Computed values

anti-ThCr2Si2-type Gd2BiO2
functional: r²SCAN
total magnetic moment per atom: 2.80 Bohr magnetons per atom

Ta2MoFe [P4/mmm]
functional: PBEsol
total magnetic moment per atom: 0.12 Bohr magnetons per atom

LuHfMnNi2 [Pmmm], 1 + 1 superlattice
functional: PBEsol
total magnetic moment per atom: 0.56 Bohr magnetons per atom

TiCo [Pm-3m]
functional: r²SCAN
remark: doubtful
total magnetic moment per atom: 0.42 Bohr magnetons per atom

Ti3Pb [Pm-3n, No. 223]
functional: LDA
total magnetic moment per atom: 0.00 Bohr magnetons per atom

Mn2CoRhZn4 [P4/mmm, No. 123], 1/1 superlattice
functional: HSEsol
total magnetic moment per atom: 1.25 Bohr magnetons per atom

Ir3PtCo2 [P3m1, No. 156]
functional: HSE06
remark: doubtful: the cells may be in different spin or electronic states, so their differences needn't come from the stated change
total magnetic moment per atom: 0.78 Bohr magnetons per atom

Fe2CoPt [I4/mmm, No. 139]
functional: PBEsol
total magnetic moment per atom: 1.78 Bohr magnetons per atom

Ta2Co3Ru [R-3m, No. 166]
functional: mBEEF
remark: doubtful
total magnetic moment per atom: 0.77 Bohr magnetons per atom

HfNbMn2 [P4/mmm]
functional: LDA
total magnetic moment per atom: 0.00 Bohr magnetons per atom

CoIrNiPtCu6 [Pm, No. 6], 1/1 superlattice
functional: r²SCAN
total magnetic moment per atom: 0.25 Bohr magnetons per atom

HfFeZn2Ag2 [P-4m2], 2 + 2 superlattice
functional: r2SCAN+SOC
total magnetic moment per atom: 0.30 Bohr magnetons per atom

CoPtNi [P-6m2]
functional: v2-sregTM
total magnetic moment per atom: 1.01 Bohr magnetons per atom

MnPd2Si [Cmcm]
functional: PBEsol
total magnetic moment per atom: 1.01 Bohr magnetons per atom

caesium manganese bromide (CsMnBr3) [P6_3/mmc, No. 194]
functional: LDA+U
remark: not the ground state
total magnetic moment per atom: 1.00 Bohr magnetons per atom

Sc4Co3Ga [P4/mmm, No. 123]
functional: r²SCAN
total magnetic moment per atom: 0.15 Bohr magnetons per atom

UBiTe [P4/nmm, No. 129]
functional: TM
total magnetic moment per atom: 0.90 Bohr magnetons per atom
measured: saturation moment per atom = 0.7333 μB (single crystal, along c, 2 K, VSM magnetisation against field)

Cu2CrSbTe4 [R-3m, No. 166], 2/2 superlattice
functional: r²SCAN
total magnetic moment per atom: 0.38 Bohr magnetons per atom

CsKRuI6 [F-43m, No. 216], 1/1 superlattice
functional: PBEsol
total magnetic moment per atom: 0.22 Bohr magnetons per atom

MgCoNiIn [F-43m]
functional: PBEsol+SOC
total magnetic moment per atom: 0.07 Bohr magnetons per atom

Ta2Cr3Co [R-3m, No. 166]
functional: AM05
remark: doubtful
total magnetic moment per atom: 0.13 Bohr magnetons per atom

HfVTe4 [P-3m1, No. 164], 1/1 superlattice
functional: LDA
total magnetic moment per atom: 0.13 Bohr magnetons per atom

Sc6Ru4FeCo [P4/mmm, No. 123], 1/1 superlattice
functional: PBEsol+SOC
total magnetic moment per atom: 0.11 Bohr magnetons per atom

SrCaIr2O6 [C2/m, No. 12], 2/2 superlattice
functional: HSE06
total magnetic moment per atom: 0.20 Bohr magnetons per atom

SrCaVO3 [P2/m, No. 10], 1/1 superlattice
functional: HSE06
remark: not the ground state
total magnetic moment per atom: 0.50 Bohr magnetons per atom

TbYCuInC [Pmm2, No. 25], 2/2 superlattice
functional: PBEsol
total magnetic moment per atom: 1.22 Bohr magnetons per atom

VFePt2 [P4/mmm, No. 123]
functional: TPSS
remark: doubtful: the run may have ended in a false, metastable or unconverged electronic or spin state
total magnetic moment per atom: 0.19 Bohr magnetons per atom

CrHfTaC3 [Imm2]
functional: r²SCAN
total magnetic moment per atom: 0.40 Bohr magnetons per atom

MgMnSe2 [P4/mmm, No. 123], 3/3 superlattice
functional: HSE06
remark: not the ground state
total magnetic moment per atom: 1.25 Bohr magnetons per atom

Cs2MoBr6 [P-3m1, No. 164]
functional: PBEsol
total magnetic moment per atom: 0.22 Bohr magnetons per atom

Mn2FeGa [P4/mmm, No. 123]
functional: AM05
total magnetic moment per atom: 1.43 Bohr magnetons per atom
measured: Mn2FeGa (tetragonal Heusler (D0_22-type), I4/mmm): saturation moment per atom = 0.1775 μB (5 K, magnetometry)

CoPdMnNi [R3m, No. 160], 1/1 superlattice
functional: vdW-DF-cx
remark: doubtful
total magnetic moment per atom: 0.23 Bohr magnetons per atom